Computed values

PBEsol predicts that Mn4CoCu7Al4 (space group P-43m) has a ΔE_f of -0.12 eV/atom.
HSE06 predicts that a neutral O vacancy (site 3 of 5) in Bi3NbO7 (space group C222_1) (simulation box of 44 atoms) (remark: doubtful) has a theoretical largest gap near E_F of 1.343 eV.
HSE06 predicts that NaAlSe2 (space group I4/mcm) has a theoretical E_gap of 3.22 eV.
sX-LDA predicts that the (11-20) surface of Mg2Cd3S3Te2 (space group R3m) (8.5 Å film) has an IP of 6.06 eV.
v2-sregTM predicts that the (110) surface of LaRhAl2 (space group Cmcm) (11.8 Å film) has a DOS near E_F (about ±0.2 eV) of 0.742 states/eV per atom.
SG4 predicts that the (100) surface plane of HfTi2Ga2 (space group P4/mbm) (film thickness 7.2 Å) has a DOS near E_F (about ±0.2 eV) of 1.263 states/eV per atom.
r²SCAN predicts that an Ag dopant on a Ti site in B2 TiRu (1 in every 16 substituted) has an energy of substitution of 3.04 eV.
PBEsol predicts that a Ga dopant on a Ge site in Ti3Ir2Ge3 (space group P-62m) (1 in every 9 substituted) has a DOS near E_F (about ±0.4 eV) of 0.635 states/eV per atom.
r²SCAN+rVV10 gives Nb substituting for Ti in Zr3Ti2Sb3 (space group P63/mcm) (1 in 8) an energy of substitution of 0.49 eV.
vdW-DF-C09 gives a Sn dopant on an In site (site 1 of 4) in ordered InSe0.5S0.5 (space group P6_3mc) (1 in every 24 substituted) (remark: doubtful) a M_tot per cell of 0.247 Bohr magnetons and a maximum spin magnetic moment on a single atom of 0.053 Bohr magnetons.
r²SCAN predicts that the (11-20) surface plane of La2Rh (space group R-3m) (film thickness 6.4 Å) has a work function Φ of 2.79 eV.
HSE06 predicts that the (100) surface of TiMo (space group Pmmn) (4.4 Å film) has a work function Φ of 4.50 eV.
PBEsol+DMFT gives a Ti dopant on a Si site (site 1 of 2) in 4H-carborundum (6.25% Ti doping) a largest local d moment surviving at long times in the paramagnet of 0.000 Bohr magnetons and a maximum equal-time d-shell moment of 1.419 Bohr magnetons.
r²SCAN+rVV10 predicts that an Al dopant on a Ga site (4-fold site) in Ba2Au4ZnGa3 (space group C222) (1 in every 9 substituted) has an energy of substitution of 0.01 eV.
HSE06 gives the (010) surface of SnTiO3 (space group P21/m) (7.5 Å film) a theoretical E_gap of 3.71 eV. Measurements on bulk SnTiO3 (R-3) find a band gap of 1.82 eV (powder, diffuse reflectance).
optB86b-vdW gives SrSnS2 (space group P2_1/m) (remark: doubtful: it includes the strain energy of another functional's geometry) a ΔE_f of -1.46 eV/atom.
LDA predicts that a neutral Si-on-Ge antisite in Si4Sn3Ge (space group P-43m) (32-atom cell) has a DOS near E_F (about ±0.4 eV) of 0.031 states/eV per atom.
r²SCAN+rVV10 gives an I dopant on a Te site (next to 3 Mo) in TiMoSe2Te2 (space group P3m1) (12.5% I doping) a DOS near E_F (about ±0.4 eV) of 0.508 states/eV per atom.
RS-DDH predicts that a Mn dopant on an Al site in Ga2AlN3 (space group Cc) (1 in every 6 substituted) has a theoretical electronic gap between occupied and empty levels of 1.803 eV, a M_tot per cell of 4 Bohr magnetons and a maximum spin magnetic moment on a single atom of 3.433 Bohr magnetons.
MACE-MPA-0 (machine-learned potential) predicts that a Te dopant on a Sb site (site 3 of 3) in Ga7As2Sb5 (space group I-4m2) (1 in every 10 substituted) has an energy of substitution of -0.20 eV.
HISS gives a sheet of TaPt2S3Se3 (space group Cm) (2-layer slab) a DOS near E_F (about ±0.2 eV) of 0.273 states/eV per atom.
mBEEF gives a neutral Zr vacancy in Ra2ZrSnO6 (space group Fm-3m) (40-atom simulation cell, with respect to the elemental phases) a defect formation energy of 16.94 eV.
r²SCAN predicts that a neutral O vacancy (site 2 of 4) in Cd2BiAsO6 (space group Cmc2_1) (simulation box of 40 atoms) has a mean radial displacement of the defect's first coordination shell (positive outward) of -0.326 Å and a largest displacement magnitude among host-lattice atoms of 0.817 Å.
PBEsol gives the (001) surface plane of Ta3Al2C (space group P4_132) (film thickness 3.5 Å) a specific surface energy of 3.08 J/m².
LDA predicts that CaIrO3-type magnesium metagermanate has a theoretical E_gap of 2.96 eV. Experiment gives MgGeO3 (Pbca) an optical gap of 5.68 eV (polycrystal, 295 K, diffuse reflectance).
SOGGA predicts that Mg5RhHg (space group C2/m) has a volume per atom of 19.9 A^3/atom.
LDA gives neutral interstitial O in ScPd6Sn2 (space group P-62m) (simulation box of 27 atoms) a DOS near E_F (about ±0.4 eV) of 0.352 states/eV per atom.
HSE06 gives a Pb dopant on a Mg site in MgRh2Bi4 (space group R-3m) (1 in every 4 substituted) an energy of substitution of 0.93 eV.
HSE06 predicts that the (001) surface of SrCuInS3 (space group P21/m) (8.1 Å film) has a specific surface energy of 0.38 J/m².
r²SCAN predicts that a Ge dopant on a Ga site in Ti6ZnGa (space group Pm-3) (1 in every 4 substituted) has a unit cell dimension a of 5.041 Å, an average bond length at the dopant site (12 nearest neighbors) of 2.816 Å and a relative variation of the volume per atom of -0.111 %.
r²SCAN gives scandium monogermanide (space group I4_1/amd) a volume per atom of 19.1 A^3/atom.
PBEsol gives RuCo3NiAg3 (space group P1) a ΔE_f of 0.33 eV/atom.